In3Ga4N6As (space group Cm, #8); DFT (r2SCAN); volume: 14.5 Å³/atom
TiTaNi5Pt (space group Pmm2, #25); DFT (r2SCAN); volume: 12.4 Å³/atom
Pb2BO3Br (space group P321, #150); DFT (PBEsol); volume: 20.3 Å³/atom
Sr2PdH4 (space group I4/mmm); SOGGA11; volume: 15.9 Å³/atom
LuZn2Ga (space group Cmcm); DFT (PBEsol); volume: 17.1 Å³/atom
Cu5Sn (space group Cmmm), at 16 GPa; DFT (PBEsol); volume: 11.9 Å³/atom
CaPdSi2Ge (space group I4mm); optB88-vdW; volume: 19.1 Å³/atom
Y2CN2O2 (space group P-3m1, #164); DFT (PBEsol); volume: 13.7 Å³/atom
AgNCO (space group R3m, #160); PET-OMat-S (machine-learned potential); volume: 16.0 Å³/atom
Ti2Rh (space group I4/mmm), at 7.5 GPa; PET-OMat-S (machine-learned potential); volume: 14.8 Å³/atom
Mg2PbHg4Se7 (space group R3m), at 4 GPa; DFT (r2SCAN); volume: 27.8 Å³/atom
InGa3Al2N6 (space group C222, #21), ε_biax = -3% in the (001) plane; DFT (r2SCAN); volume: 11.3 Å³/atom
Li2BeSnSe4 (space group I-4), at 1 GPa; DFT (r2SCAN); volume: 22.5 Å³/atom
ordered Sn2PbS0.5Te2.5 (space group P3m1, #156), under uniaxial strain of -3% in the [11-20] direction; hybrid DFT (HSE06); volume: 31.7 Å³/atom
ScSnF5 (space group Immm, #71); DFT (PBEsol); volume: 17.2 Å³/atom
AgCu (space group P4/mmm, #123); DFT (PBEsol); volume: 14.1 Å³/atom
rock-salt yttrium mononitride, ε_biax = +1.6% in the (110) plane; revM06; volume: 15.1 Å³/atom; vs expt.: unstrained YN (Fm-3m): volume 14.50 Å³/atom (diffraction)
MgCdSe2 (space group P3m1); PBEsol+D3; volume: 26.4 Å³/atom
Co3PdNi4 (space group C2/m, #12), ε_biax = +2% in the (100) plane; DFT (PBEsol); volume: 11.1 Å³/atom
ordered In0.2Al0.8P0.2Sb0.8 (space group I-4, #82), at 1 GPa; DFT (PBEsol); volume: 27.6 Å³/atom
In4Ga2Te3Se3 (space group P3m1, #156), at 4 GPa; r²SCAN+D4; volume: 27.8 Å³/atom
Ru4CoPtAl6 (space group P4/mmm, #123); PET-OMat-S (machine-learned potential); volume: 13.4 Å³/atom
RaCaScNbO6 (space group F-43m, #216); DFT (PBEsol); volume: 13.5 Å³/atom
BiPOS2 (space group P4/nmm, #129); DFT-LDA; volume: 17.5 Å³/atom
LiTiPtGa (space group P4_2/mmc, #131); DFT (PBEsol); volume: 14.2 Å³/atom
S (space group P41212), at 4 GPa; HSE06+D3(BJ); volume: 18.4 Å³/atom; vs expt.: S (Fddd) at ambient pressure: volume 25.52 Å³/atom (diffraction)
ordered AlAs0.4Sb0.6 (space group R-3m, #166); DFT (r2SCAN); volume: 21.3 Å³/atom
V4Fe5Ge (space group P4/mmm, #123); MACE-MPA-0 (machine-learned potential); volume: 11.8 Å³/atom
Hf5Pb (space group Cmmm, #65); DFT (r2SCAN); volume: 22.4 Å³/atom
ordered BaS0.25Se0.75 (space group R-3m, #166); PET-MAD-S 1.6 (machine-learned potential); volume: 35.6 Å³/atom
C11b Cr2Al (space group I4/mmm), at 6 GPa; optB88-vdW; volume: 12.1 Å³/atom
Mn2Fe4PtNi5 (space group Pmm2, #25); DFT (r2SCAN) (remark: doubtful: it relaxed to a cell whose proportions differ from the given one's by over 8%); volume: 12.1 Å³/atom